Simulation summary

1. C16H6S6 (C2/c, no. 15), at 2 gigapascals: r²SCAN+D3(BJ) lattice constant a 33.02 Å, lattice constant b 3.667 Å, lattice constant c 10.70 Å, density 2.042 g/cm³, mean distance to the nearest neighbour 1.329 Å, shortest distance from H to its first shell of neighbours 1.076 Å; vs experiment: C16H6S6 (C2/c): a = 33.689, b = 3.883, c = 11.105 Å (160 K, X-ray diffraction, on the paper's own axes)
2. Al2CoIr (P4/mmm, no. 123), (001) plane strained biaxially by +3%: r²SCAN lattice constant a 3.018 Å, lattice constant c 5.682 Å, density 9.790 g/cm³, mean distance to the nearest neighbour 2.542 Å, shortest distance from Co to its first shell of neighbours 2.520 Å, longest distance from Co to its first shell of neighbours 2.520 Å
3. ordered Hf0.25Zr0.75O2 (P1, no. 1), (001) plane strained biaxially by +0.75%: r²SCAN lattice constant a 5.098 Å, lattice constant b 5.122 Å, lattice constant c 5.244 Å, density 7.036 g/cm³, mean distance to the nearest neighbour 2.074 Å, shortest distance from O to its first shell of neighbours 2.035 Å
4. CoPtNi3Al3 (Amm2): r²SCAN lattice constant a 2.784 Å, lattice constant b 8.229 Å, lattice constant c 8.358 Å, density 8.863 g/cm³, mean distance to the nearest neighbour 2.457 Å, shortest distance from Al to its first shell of neighbours 2.406 Å
5. Ag7Al2 (P-3m1): r²SCAN lattice constant a 4.574 Å, lattice constant c 8.338 Å, density 8.895 g/cm³, mean distance to the nearest neighbour 2.739 Å
6. C4H6N4O3S2 (P-1, no. 2), at 2 gigapascals: r²SCAN+D3(BJ) lattice constant a 5.086 Å, lattice constant b 8.545 Å, lattice constant c 8.863 Å, density 2.046 g/cm³, mean distance to the nearest neighbour 1.223 Å, shortest distance from O to its first shell of neighbours 1.234 Å; vs experiment: C4H6N4O3S2 (P-1): a = 5.318, b = 9.065, c = 9.43 Å (single crystal, single-crystal X-ray diffraction, on the paper's own axes)
7. BaGa2Se4 (Cccm), +0.75% biaxial strain in the (010) plane: r²SCAN lattice constant a 6.349 Å, lattice constant b 11.33 Å, lattice constant c 11.55 Å, density 4.738 g/cm³, mean distance to the nearest neighbour 2.558 Å, shortest distance from Ba to its first shell of neighbours 3.407 Å; vs experiment: unstrained BaGa2Se4 (SrAl2Se4 type, Cccm): density 4.78 g/cm³ (directly measured density)
8. SnTi4SiC2 (P-6m2, no. 187), uniaxial strain ε = +0.5% along [11-20]: r²SCAN lattice constant a 3.112 Å, lattice constant c 13.22 Å, density 5.407 g/cm³, mean distance to the nearest neighbour 2.296 Å, shortest distance from Sn to its first shell of neighbours 2.948 Å, longest distance from Sn to its first shell of neighbours 3.127 Å
9. SnNiCu2 (R3m, no. 160): r²SCAN lattice constant a 4.242 Å, lattice constant c 20.81 Å, density 9.357 g/cm³, mean distance to the nearest neighbour 2.561 Å, shortest distance from Sn to its first shell of neighbours 2.549 Å, longest distance from Sn to its first shell of neighbours 3.069 Å
10. Zn2AuBaGe (I4mm, no. 107): r²SCAN lattice constant a 4.443 Å, lattice constant c 11.13 Å, density 8.123 g/cm³, mean distance to the nearest neighbour 2.781 Å
11. V2ZnMg3O8 (R-3m, no. 166), uniaxial strain ε = -2.4% along [0001]: r²SCAN lattice constant a 5.959 Å, lattice constant c 14.00 Å, density 4.258 g/cm³, mean distance to the nearest neighbour 1.884 Å, shortest distance from Zn to its first shell of neighbours 2.087 Å, longest distance from Zn to its first shell of neighbours 2.087 Å
12. SiP2O6F2 (P-3), -0.75% biaxial strain in the (0001) plane: HSE06+D3 lattice constant a 4.714 Å, lattice constant c 6.616 Å, density 2.922 g/cm³, mean distance to the nearest neighbour 1.530 Å, shortest distance from Si to its first shell of neighbours 1.757 Å, longest distance from Si to its first shell of neighbours 1.757 Å
13. In2O3 (C2/m, no. 12), (001) plane strained biaxially by +3%: r²SCAN lattice constant a 14.11 Å, lattice constant b 3.409 Å, lattice constant c 8.079 Å, density 7.249 g/cm³, mean distance to the nearest neighbour 2.125 Å, shortest distance from In to its first shell of neighbours 2.081 Å; vs experiment: unstrained In2O3 (cubic, Ia-3): density 7040 kg/m³
14. PdRbCsSi2 (P3m1, no. 156): PBEsol lattice constant a 5.994 Å, lattice constant c 6.674 Å, density 3.046 g/cm³, mean distance to the nearest neighbour 2.717 Å
15. HfSTe (F-43m): r²SCAN lattice constant a 11.07 Å, density 6.618 g/cm³, mean distance to the nearest neighbour 2.668 Å
16. ordered Ti0.75Hf0.25C (Cmmm, no. 65), (001) plane strained biaxially by -1%: r²SCAN lattice constant a 6.181 Å, lattice constant b 8.742 Å, lattice constant c 3.144 Å, density 7.235 g/cm³, mean distance to the nearest neighbour 2.171 Å, shortest distance from C to its first shell of neighbours 2.146 Å
17. Ta4Fe2B (Fd-3m): PBE lattice constant a 11.78 Å
18. In2Ga2SSe3 (Pm): HSE06+D3 lattice constant a 6.682 Å, lattice constant b 3.829 Å, lattice constant c 8.685 Å, density 4.927 g/cm³, mean distance to the nearest neighbour 2.463 Å, β of the conventional cell 104.6 °
19. HfCoGe (Pnma), +1.5% uniaxial strain along [010]: r²SCAN lattice constant a 6.425 Å, lattice constant b 3.946 Å, lattice constant c 7.080 Å, density 11.47 g/cm³, mean distance to the nearest neighbour 2.499 Å, shortest distance from Hf to its first shell of neighbours 2.725 Å
20. MnAs2O6 (P-31m), spins parallel: PBEsol lattice constant a 4.838 Å, lattice constant c 4.651 Å, density 5.299 g/cm³, mean distance to the nearest neighbour 1.891 Å; vs experiment: MnAs2O6 (P-31m): a = 4.796, c = 4.692 Å (neutron powder diffraction)
21. Ga2Co3Mn (P-3m1, no. 164), uniaxial strain ε = +2.4% along [1-100]: r²SCAN lattice constant a 4.089 Å, lattice constant c 9.869 Å, density 8.782 g/cm³, mean distance to the nearest neighbour 2.429 Å, shortest distance from Co to its first shell of neighbours 2.401 Å, longest distance from Co to its first shell of neighbours 2.917 Å
22. AuAgV4S8 (Cm, no. 8), at 3 gigapascals: r²SCAN lattice constant a 6.321 Å, lattice constant b 14.88 Å, lattice constant c 6.305 Å, density 4.945 g/cm³, mean distance to the nearest neighbour 2.305 Å, shortest distance from Ag to its first shell of neighbours 2.303 Å
23. BaGd2Se3 (C2/m), +1.6% biaxial strain in the (100) plane: PBEsol lattice constant a 7.162 Å, lattice constant b 4.252 Å, lattice constant c 10.77 Å, density 6.976 g/cm³, mean distance to the nearest neighbour 2.958 Å, shortest distance from Ba to its first shell of neighbours 3.212 Å
24. V6Ti2Zr (C2/m, no. 12), at 5 gigapascals: PBEsol lattice constant a 9.239 Å, lattice constant b 4.314 Å, lattice constant c 6.628 Å, density 6.412 g/cm³, mean distance to the nearest neighbour 2.511 Å, shortest distance from Ti to its first shell of neighbours 2.527 Å
25. In2TaNbO8 (P2): PBEsol lattice constant a 4.837 Å, lattice constant b 5.791 Å, lattice constant c 5.150 Å, density 7.271 g/cm³, mean distance to the nearest neighbour 1.960 Å, β of the conventional cell 91.16 °
26. Al4InPSb4 (I-4, no. 82), at 1.5 gigapascals: HSE06 lattice constant a 9.540 Å, lattice constant c 6.045 Å, density 4.472 g/cm³, mean distance to the nearest neighbour 2.530 Å, shortest distance from Al to its first shell of neighbours 2.390 Å, longest distance from Al to its first shell of neighbours 2.649 Å
27. V4Pd4AgAu3 (C2): PBEsol (remark: doubtful) lattice constant a 9.125 Å, lattice constant b 8.241 Å, lattice constant c 4.747 Å, density 12.56 g/cm³, mean distance to the nearest neighbour 2.694 Å, β of the conventional cell 100.4 °
28. TeS (P1, no. 1), at 0.5 gigapascals: PBEsol lattice constant a 4.009 Å, lattice constant b 4.113 Å, lattice constant c 10.49 Å, density 5.235 g/cm³, mean distance to the nearest neighbour 2.389 Å, longest distance from S to its first shell of neighbours 2.548 Å
29. V2Sn (I4/mmm), +1.5% biaxial strain in the (001) plane: r²SCAN lattice constant a 3.306 Å, lattice constant c 8.752 Å, density 7.657 g/cm³, mean distance to the nearest neighbour 2.666 Å, shortest distance from Sn to its first shell of neighbours 2.772 Å, longest distance from Sn to its first shell of neighbours 2.835 Å
30. ordered Zr0.75Ti0.25As (P3m1, no. 156): r²SCAN lattice constant a 3.787 Å, lattice constant c 12.68 Å, density 6.551 g/cm³, mean distance to the nearest neighbour 2.658 Å
31. SnAg2Se3 (Cmc2_1, no. 36), (001) plane strained biaxially by -1.5%: r²SCAN lattice constant a 12.60 Å, lattice constant b 7.332 Å, lattice constant c 7.135 Å, density 5.758 g/cm³, mean distance to the nearest neighbour 2.556 Å, shortest distance from Ag to its first shell of neighbours 2.608 Å; vs experiment: SnAg2Se3 (cubic): density 7.05 g/cm³ (synthesized at 6.5 GPa and 1000 C, X-ray density)
32. C2H7N3O2 (P-1, no. 2), at 1 gigapascals: HSE06+D3 lattice constant a 4.191 Å, lattice constant b 6.228 Å, lattice constant c 8.362 Å, density 1.671 g/cm³, mean distance to the nearest neighbour 1.124 Å, shortest distance from N to its first shell of neighbours 1.029 Å; vs experiment: C2H7N3O2 (P-1): a = 4.345, b = 6.295, c = 8.543 Å (single crystal, 293 K, single-crystal X-ray diffraction, on the paper's own axes)